DFT results

TlIrCl₆ (space group C2) was studied in r²SCAN+rVV10, where its volume equals 25.4 A^3/atom.
Within r²SCAN+rVV10 shifted to the HSE06 gap, C10H8CdCl2N2 (space group Pban) is found to have a refractive index na at 589 nm of 2.01, a RI at 589 nm (along b) of 1.91 and a refractive index n in the crystallographic c direction at λ = 589 nm of 1.64.
K₂LiReO₄ (space group I4̄) was studied in HSE06, where its calculated Eg equals 2.96 eV.
ScCo₆Ge₆ (space group Imm2) was studied in r2SCAN, where its magnetic moment equals 0.00 μB per atom.
Within r2SCAN, NaUP₃O₁₁ (space group P2₁/c) is found to have a per-atom electron population of the occupied U(6d) states of 1.7, a DOS-weighted average of E − E_VBM over occupied U 6d states of -3.28 eV, a per-atom electron population of the occupied U(5f) states of 2.6, a DOS-weighted average of E − E_VBM over occupied U 5f states of -1.38 eV, a per-atom electron population of the occupied P(3p) states of 1.1 and a DOS-weighted average of E − E_VBM over occupied P 3p states of -5.71 eV.
Ca2MgCu3 (space group R-3m) was studied in r2SCAN, where its free-carrier plasma frequency equals 5.39 eV, its Fermi velocity vF (rms) equals 6.51 ×10⁵ m/s, its ρλ equals 12.1 ×10⁻¹⁶ Ω m², its minimum unscreened plasma frequency equals 5.33 eV, its maximum plasma frequency equals 5.52 eV and its best-axis ρλ equals 11.1 ×10⁻¹⁶ Ω m².
Within r2SCAN, Y₂Pt₄ZnSn₃ (space group P4̄m2) is found to have a volume of 20.8 A^3/atom.
Within r2SCAN, Ti₂PS (space group R3m) is found to have a mean Bader atomic volume of titanium of 10.0 Å^3, a mean Bader atomic volume of phosphorus of 20.5 Å^3 and a mean Bader atomic volume of sulfur of 21.2 Å^3.
Within r²SCAN+rVV10, CsCd₄P₃ (space group P4/mmm) is found to have an average electron effective mass of 0.28 m_0.
Co₃Al (space group Pm3̄m) was studied in r2SCAN, where its L* value equals 77, its CIELAB a* equals 7, its b* equals -2 and its CIELAB chroma C* equals 8.
Within r2SCAN, HfTiCu₂ (space group Pmmn) is found to have a free-carrier plasma frequency of 3.41 eV, a Fermi velocity vF (rms) of 3.61 ×10⁵ m/s, a ρλ of 17.3 ×10⁻¹⁶ Ω m², a minimum unscreened plasma frequency of 3.07 eV, a maximum plasma frequency of 3.87 eV and a best-axis ρλ of 15.4 ×10⁻¹⁶ Ω m².
Within r2SCAN, K₃Ag(SO₄)₂ (space group P3̄m1) is found to have a mh (∥ ab) of 4.3 m_0 and a hole mass parallel to the c-axis of 6.8 m_0.
Within r²SCAN+rVV10 shifted to the HSE06 gap, KNaIn₂Br₆ (space group R3) is found to have a calculated onset–gap separation (E_onset − E_gap) of 0.26 eV, a direct absorption onset at α = 10 μm⁻¹ of 2.49 eV, an optical absorption coefficient for vertical transitions at a wavelength of 589 nm of 0.00 per μm and an ideal solar cell efficiency η (thickness L = 0.5 μm, direct absorption) of 10.6 %.
Co₂NiRh₅ (space group I4/mmm) was studied in r2SCAN, where its mean Bader atomic volume of cobalt equals 10.2 Å^3, its mean Bader atomic volume of nickel equals 10.9 Å^3 and its mean Bader atomic volume of rhodium equals 14.4 Å^3.
Within r2SCAN, Pd₅ZnSb (space group P4/mmm) is found to have a mean Bader atomic volume of palladium of 17.1 Å^3, a mean Bader atomic volume of zinc of 11.5 Å^3 and a mean Bader atomic volume of antimony of 18.1 Å^3.
LiGa(BO₃)(OH)·H₂O (space group Cc) was studied in HSE06, where its calculated Eg equals 6.48 eV.
Within r2SCAN, La₈Al (space group I4/mmm) is found to have a nearest-neighbour La–Al distance of 3.41 angstrom and a minimum La–La interatomic distance of 3.49 angstrom.
Pt₄Ge₂Bi₃ (space group C2/m) was studied in r2SCAN, where its L* value equals 82, its CIELAB a* equals 0.00, its b* equals 2 and its CIELAB chroma C* equals 2.
PbTa₃(PO₄)₆ (space group R3) was studied in HSE06, where its calculated Eg equals 1.25 eV.
Within r2SCAN, YPd₄Au₈ (space group I4/mmm) is found to have a 450 nm reflectance of 52 %, a 550 nm reflectance of 54 %, a 633 nm reflectance of 58 % and a 650 nm reflectance of 59 %.
Within r²SCAN+rVV10, C₆H₁₀N₁₈O₂ (space group P1̄) is found to have a mean Bader atomic volume of carbon of 6.7 Å^3, a mean Bader atomic volume of hydrogen of 2.5 Å^3, a mean Bader atomic volume of oxygen of 15.6 Å^3 and a mean Bader atomic volume of nitrogen of 13.0 Å^3.
Within r2SCAN, ScMg2Ag (space group I4/mmm) is found to have a PDOS(EF) of scandium 3d orbitals per eV per atom of Sc of 1.30 and a PDOS(EF) of silver 4d orbitals per eV per atom of Ag of 0.045.
Within HSE06, KTlHgSe₂ (space group Pccm) is found to have a calculated minimum direct energy gap of 2.23 eV, a calculated SOC-corrected band gap of 2.07 eV and a calculated min. direct gap (incl. SOC) of 2.10 eV.
Within r²SCAN with spin–orbit coupling, Na2LiSb (space group P63/mmc) is found to have a VB spin splitting of 0.00 meV, a spin-splitting parameter α of the valence band of 0.00 eV Å, a spin splitting of the conduction band of 0.00 meV and a conduction-band spin-splitting coefficient α of 0.00 eV Å.
HfTi₂Sn (space group P4/mmm) was studied in r2SCAN, where its unscreened Drude plasma energy equals 2.83 eV, its minimum unscreened plasma energy over polarizations equals 2.72 eV, its energy of the lowest plasmon mode equals 17.24 eV, its LSPR quality factor −ε′/ε″ (λ = 633 nm) equals 0.07, its solar absorptance αs (opaque) equals 45 % and its visible light transmittance of a 10 nm film equals 27 %.
ZrTiZnGa (space group I-4m2) was studied in r2SCAN, where its nearest-neighbour Ti–Zn distance equals 2.86 angstrom, its nearest-neighbour Zr–Ga distance equals 2.86 angstrom and its nearest-neighbour Zr–Zn distance equals 2.86 angstrom.
Within r2SCAN, La₂Rh₃IrGe₄ (space group P4̄m2) is found to have a 11 component of the elastic stiffness tensor in Voigt notation of 213 GPa, a 12 component of the elastic stiffness tensor in Voigt notation of 106 GPa, a 13 component of the elastic stiffness tensor in Voigt notation of 116 GPa, a 33 component of the elastic stiffness tensor in Voigt notation of 207 GPa, a 44 component of the elastic stiffness tensor in Voigt notation of 60.5 GPa and a 66 component of the elastic stiffness tensor in Voigt notation of 43.1 GPa.
Within r2SCAN, EuAuCd (space group Pnma) is found to have a density of states at the Fermi energy including spin-orbit interaction of 0.87 per eV per atom.
CaSnO₃ (space group C2/c) was studied in r2SCAN, where its hydrostatic pressure coefficient of the energy gap equals 65.5 meV/GPa, its calculated band gap volume deformation potential equals -10.9 eV, its calculated logarithmic volume derivative of the minimum direct bandgap equals -9.73 eV and its K equals 166 GPa. In the lab, CaSnO3 (Pnma) shows a bulk modulus of 162.6 GPa (single crystal, single-crystal X-ray diffraction under pressure).
Within r2SCAN, Sc2ZrPtO (space group P4/mmm) is found to have a PDOS(EF) of scandium 3d orbitals per eV per atom of Sc of 0.95, a PDOS(EF) of zirconium 4d orbitals per eV per atom of Zr of 0.84, a PDOS(EF) of platinum 5d orbitals per eV per atom of Pt of 0.37 and a PDOS(EF) of oxygen 2p orbitals per eV per atom of O of 0.018.
Fe₂MoAl (space group P4/mmm) was studied in r2SCAN, where its electronic DOS at the Fermi energy equals 0.67 per eV per atom.
Within r2SCAN, K₂LiIrF₆ (space group Fm3̄m) is found to have a calculated Eg of 2.93 eV.